Simulation summary

Task: estimate the SevenNet-0 (machine-learned potential) result for TaNbTiN3 (space group Amm2).
Answer: atomic volume 10.7 Å³/atom

Task: estimate the AM05 result for monoclinic GeSiN2O (space group #8) (-2.4% isotropic strain within the (001) plane).
Answer: atomic volume 12.5 Å³/atom

Task: estimate the PBEsol+D3(BJ)-ATM result for AlSb (-0.8% isotropic strain within the (001) plane).
Answer: atomic volume 28.2 Å³/atom
In experiments on unstrained AlSb (F-43m), the volume is 28.86 Å³/atom (diffraction).

Q: What does PBE give for trigonal Cs2PtC2 (space group #164)?
A: The atomic volume is 30.2 Å³/atom.
As measured, Cs2PtC2 (P-3m1) has a volume of 28.71 Å³/atom (diffraction).

Task: estimate the PET-OMat-S (machine-learned potential) result for Au3Cu3Sn2 (space group Amm2) (-3% uniaxial strain along [010]).
Answer: atomic volume 17.4 Å³/atom

Q: What does PET-OMat-S (machine-learned potential) give for rhombohedral TiW (space group #166)?
A: The atomic volume is 16.6 Å³/atom.

Task: estimate the PBE result for tetragonal Cd2SSe (space group #123).
Answer: atomic volume 22.3 Å³/atom

Q: What does r2SCAN give for cubic Na4Zn4AsP3 (space group #215)?
A: The atomic volume is 19.1 Å³/atom.

Task: estimate the PBE+D3(BJ) result for tetragonal In2AlAs3 (space group #119).
Answer: atomic volume 26.3 Å³/atom

Q: What does PBEsol give for orthorhombic MgZnO2 (space group #46)?
A: The atomic volume is 11.8 Å³/atom.

Task: estimate the r2SCAN result for W2MoGe3Si3 (space group I4mm) (+2% biaxial strain in the (001) plane).
Answer: atomic volume 14.7 Å³/atom

Q: What does PBEsol give for cubic V3InN4 (space group #221) (remark: not the ground state)?
A: The atomic volume is 9.7 Å³/atom.

Q: What does SevenNet-0 (machine-learned potential) give for hexagonal LiMn6In3Sb3 (space group #187)?
A: The atomic volume is 17.8 Å³/atom.

Q: What does PBEsol give for cubic CsRb3H4 (space group #221) (uniaxially strained by +0.75% along [110])?
A: The atomic volume is 27.5 Å³/atom.

Task: estimate the GFN1-xTB (tight binding) result for tetragonal Ti2CN (space group #123) (uniaxially strained by +2% along [100]).
Answer: atomic volume 9.6 Å³/atom

Task: estimate the PBE+U result for orthorhombic MgNi2B2O6 (space group #58).
Answer: atomic volume 9.4 Å³/atom